Calculated properties

PET-OMAD-S (machine-learned potential) predicts that tetragonal SrAg₂Sn₂ (I4/mmm) has an atomic volume of 24.8 A^3/atom. In experiments on it, the volume is 25.58 Å³/atom (diffraction).

PBE predicts that CaHF (F-43m) (on the lattice of CdHF) has a theoretical energy gap of 4.73 eV.

r2SCAN gives rhombohedral ScZnAlO₄ (R3m) ((0001)-plane biaxial strain: -1.2%) an atomic volume of 10.6 A^3/atom.

PBE gives Hf4AlN3 (P63/mmc) a DOS within ~0.4 eV of EF of 0.225 states/eV per atom.

GW (G0W0@PBE) gives 2H β-GaSe a theoretical lowest direct bandgap of 1.792 eV. Experiment gives it a smallest direct gap of 1.97 eV (powder, diffuse reflectance).

PBE+D3(BJ) predicts that trigonal MoReS₃Se (P3m1) has an atomic volume of 17.5 A^3/atom.

CHGNet 0.3.0 (machine-learned potential) predicts that Cd2STe (P4/mmm) has an atomic volume of 25.5 A^3/atom.

GW (G0W0@PBE) gives cubic KNaSbNbO₆ (F-43m) ((110)-plane biaxial strain: +3%) a theoretical energy gap of 3.17 eV.

LDA gives tetragonal GeSi₅N₈ (I-4) a formation energy of -1.18 eV/atom.

GW (G0W0@PBE) predicts that tetragonal HfZrO₄ (I-4m2) has a theoretical lowest direct bandgap of 6.211 eV.

rev-vdW-DF2 gives PbSnO3 (Cmcm) a theoretical energy gap of 1.85 eV. When PbSnO3 (Fd-3m) is measured, the band gap is 2.8 eV (powder, UV-vis diffuse reflectance).

PBE gives orthorhombic Sc₃Fe₄Ge₄ (Immm) a largest local magnetic moment (spin contribution) of 1.900 Bohr magnetons.

LDA predicts that monoclinic CrPdOSe (Pm) has a minimum first-shell coordination distance d_min of O of 1.934 Å and a maximum distance from O to its first-shell neighbors of 2.031 Å.

PBEsol gives trigonal WNbAl₁₀ (P312) (under uniaxial strain of -3% in the [0001] direction, other dimensions fixed) a total energy per atom referenced to zero strain of 12.27 meV per atom and a uniaxial stress σ (positive in tension) of -8.531 GPa.

PET-OMAD-S (machine-learned potential) predicts that wurtzite InSb (P6₃mc) ((0001)-plane biaxial strain: -2%) has a frequency of the lowest Γ-point optical mode (negative values denote imaginary frequencies) of 32.42 1/cm.

PBE predicts that monoclinic Ag₁₁CuSn₄ (Pm) has a minimum first-shell coordination distance d_min of Ag of 2.886 Å and a maximum distance from Ag to its first-shell neighbors of 3.143 Å.